Simulation summary

Q: What does r2SCAN+rVV10 give for BiInTe (P3m1)?
A: The average volume per atom is 36.2 Å³ per atom.

Q: What does GGA-PBEsol give for rhombohedral Sc2N (No. 166)?
A: The ρ_calc is 3.70 g/cm3, the decomposition energy ΔE_d (compound minus competing phases) is 17 meV atom⁻¹ and the Fermi-level density of states is 0.69 per eV per atom.

Task: estimate the GGA-PBEsol result for orthorhombic Sc4CP2 (No. 55) (wavelength: 633, thickness: 10).
Answer: lowest principal plasma energy 1.89 eV, middle principal plasma frequency normalised by the highest 0.72, optical reflectivity at a wavelength of 633 nm 38 %, localized surface plasmon resonance quality factor −ε_1/ε_2 at 633 nm 0.00, color coordinate L* 68 and colour coordinate a* 0.00

Task: estimate the r2SCAN+U result for SrMgCrF7 (P21/c).
Answer: calculated E_g (direct) 4.16 eV and calculated SOC-corrected band gap 4.15 eV

Q: What does r²SCAN give for the (20-21) face of hexagonal WRu3 (No. 194)?
A: The surface energy is 3.00 J/m2.

Task: estimate the strained cells' levels (r2SCAN, without spin-orbit coupling) result for monoclinic CdZn2O3 (No. 9).
Answer: electron deformation potential 2.6 eV

Task: estimate the r2SCAN+rVV10 result for cristobalite-like germanium(IV) selenide (No. 122).
Answer: lattice thermal conductivity along the a axis at room temperature from the Boltzmann transport equation with r2SCAN 3.02 W m-1 K-1, lattice contribution to the thermal conductivity along b at room temperature (Boltzmann transport, r2SCAN meta-GGA) 3.02 W m-1 K-1, lattice thermal conductivity along the c axis at room temperature (BTE, r2SCAN) 4.75 W m-1 K-1, κ-weighted median phonon MFP (r2SCAN, BTE, 300 K) 27.5 nm, mean κ_lat at room temperature with no phonon–isotope scattering (r2SCAN phonon BTE) 3.72 W m-1 K-1 and Γ_4ph/Γ_total of heat-carrying phonons at room temperature (r2SCAN, BTE) 12.0 %

Task: estimate the Boltzmann equation in r2SCAN, with Cu's mass set to 107.9 result for CuZn2GaTe4 (I-42m) (temperature: 300, mass of: Cu, mass: 107.9).
Answer: wave-like tunneling fraction of the lattice thermal conductivity at room temperature from the Boltzmann transport equation in r2SCAN with the mass of one element altered 1.16 %, four-phonon contribution to the total scattering rate of heat-carrying phonons at room temperature with one element's mass modified (BTE, r2SCAN) 14.0 %, κ-weighted median phonon MFP at room temperature with mass substitution on one element (Boltzmann transport, r2SCAN meta-GGA) 189.5 nm, BTE-calculated LTC along the a axis at room temperature using r2SCAN with one element assigned a different mass 8.76 W m-1 K-1, b-axis lattice thermal conductivity at room temperature (BTE, r2SCAN) with the atomic mass of one element changed 8.76 W m-1 K-1 and κ_ph ∥ c (300 K, phonon BTE, DFT-r2SCAN, modified mass for one element) 8.97 W m-1 K-1

Task: estimate the r2SCAN+rVV10 result for orthorhombic Cu2HgSiS4 (No. 31).
Answer: ρ_calc 5.30 g/cm3, decomposition energy ΔE_d (compound minus competing phases) -5 meV atom⁻¹ and cohesive energy E_c 3.76 eV per atom
As measured, it has a density of 5.218 g/cm³ (wurtz-stannite, 300 K, X-ray).

Task: estimate the r2SCAN+U result for orthorhombic scandium orthophosphate (ScPO4) (No. 63).
Answer: bulk modulus 102 GPa

Task: estimate the r2SCAN+rVV10 result for the (110) surface of Rb2PtSb (Cmcm).
Answer: E_vac − E_F 1.92 eV

Task: estimate the an independent-particle absorption spectrum (r2SCAN, shifted to HSE06's gap) result for SrGeTeO6 (P312).
Answer: calculated absorption onset relative to the band gap 0.40 eV, optical birefringence at 589 nm 0.047 and index of refraction at 589 nm 1.79

Q: What does TASK give for hexagonal lithium borocarbide (LiBC) (No. 194)?
A: The calculated smallest vertical gap minus fundamental gap at the TASK level is 0.77 eV.

Q: What does phonons at Γ and the response to a field (r2SCAN) give for cubic IrSbTe (No. 198) (temperature: 600, bands: hse06, carriers: holes, doping: 19)?
A: The ε_static as supplied to AMSET is 23.3 and the effective PO phonon energy ħω_PO is 24 meV.

Task: estimate the r²SCAN result for hexagonal perovskite Ba5Nb4O15.
Answer: shear modulus 63 GPa and Young's modulus of elasticity 161 GPa

Q: What does r²SCAN give for tetragonal tin(IV) sulfide (SnS2) (No. 122)?
A: The average volume per atom is 29.0 Å³ per atom.

Task: estimate the r2SCAN+rVV10, with independent particles result for rhombohedral Pt3Te2 (No. 155).
Answer: k_film(365 nm) 2.03 and n (film, λ = 365 nm) 2.33

Q: What does r2SCAN+U with the gap of HSE06, with independent particles give for Ni2SiO4 (Fd-3m)?
A: The k_film(193 nm) is 0.49 and the n (film, λ = 193 nm) is 2.12.

Q: What does a learned potential, harmonic, on a structure that the potential relaxed and DFT didn't give for orthorhombic La5RhIn2 (No. 55)?
A: The lowest zone-center optical phonon frequency (MLIP, imaginary shown as negative) is 31 1/cm, the MLIP highest zone-center phonon frequency without the non-analytical correction is 130 1/cm, the lowest cell-doubling zone-boundary phonon frequency (MLIP, imaginary modes shown as negative) is -21 1/cm, the wavenumber of the largest imaginary mode from a machine-learned force field (written as negative, 0 if absent) is -21 1/cm and the maximum phonon frequency (machine-learning potential) is 134 1/cm.

Q: What does r²SCAN give for the (211) surface of Sc4Ni3Ga (Im-3m) (no spin) (remark: perhaps lowered by a distortion)?
A: The surface energy is 1.46 J/m2.

Q: What does r²SCAN give for orthorhombic MnNiSi?
A: The width of the photon-energy interval showing hyperbolic behaviour is 0.00 eV, the CIELAB chroma is 1, the color coordinate L* is 77, the colour coordinate a* is 1, the b* is 1 and the lowest principal plasma energy is 2.87 eV.

Task: estimate the r²SCAN result for rhombohedral Pt3Cd2In2 (No. 166).
Answer: bulk modulus 124 GPa

Task: estimate the r²SCAN result for Nd2IrAg (P21/m).
Answer: middle principal plasma frequency normalised by the highest 0.92, fraction of incident solar radiation absorbed by a flat surface 44 %, visible light transmittance of a film 10 nm thick 25 %, localized surface plasmon resonance quality factor −ε_1/ε_2 at 350 nm 0.171, optical reflectivity at a wavelength of 350 nm 48 % and difference in reflectivity between polarization directions at a wavelength of 350 nm 6 points

Q: What does strained cells' levels (r2SCAN, without spin-orbit coupling) give for tetragonal ZnIn2SnP4 (No. 82) (temperature: 600, bands: hse06, carriers: electrons, doping: 19)?
A: The electron deformation potential is 6.2 eV.

Q: What does r²SCAN give for orthorhombic SrMg2Zn4 (No. 71)?
A: The shear modulus is 14 GPa and the Young's modulus of elasticity is 38 GPa.

Q: What does r²SCAN give for orthorhombic Sc6Ru5Ag (No. 71)?
A: The shear modulus is 57 GPa and the Young's modulus of elasticity is 151 GPa.

Q: What does r²SCAN give for Li5Tl2 (R-3m)?
A: The average volume per atom is 18.5 Å³ per atom.
In experiments on it, the volume is 18.71 Å³/atom (diffraction).

Q: What does r²SCAN give for orthorhombic HfTi3N4 (No. 65)?
A: The ΔH_f is -1.91 eV per atom.

Task: estimate the r2SCAN+rVV10, from the optical spectrum result for trigonal SrIn2Sn2 (No. 164).
Answer: intraband plasma frequency 2.53 eV

Task: estimate the Boltzmann equation in r2SCAN+rVV10 result for cubic Mg3CdSe4 (No. 215).
Answer: off-diagonal fraction κ_OD/κ_L at room temperature (BTE, r2SCAN) 1.49 %, κ_ph anisotropy ratio (max/min, 300 K, r2SCAN-BTE) 1.00, lowest principal lattice thermal conductivity at room temperature from the phonon Boltzmann equation with r2SCAN force constants 8.56 W m-1 K-1, average phonon linewidth-to-frequency ratio at room temperature from the Boltzmann transport equation with r2SCAN 0.83 %, average lattice thermal conductivity at room temperature from the Boltzmann transport equation with r2SCAN 8.56 W m-1 K-1 and orientationally averaged lattice contribution to the thermal conductivity for a crystallite size of 20 nm at room temperature (vdW-corrected r2SCAN) 2.41 W m-1 K-1

Q: What does BSE on r2SCAN give for monoclinic Be2Si2AsP3 (No. 5)?
A: The linear dichroism at the Be 1s absorption edge is 1.15 Mb and the Bethe-Salpeter exciton binding energy E_b of the first Be 1s absorption peak is -2.2 eV.

Q: What does a switching path (energies and Berry phases in r2SCAN) give for trigonal MgZn4Se5 (No. 156)?
A: The intrinsic ferroelectric switching field E_sw is 62.8 MV/cm.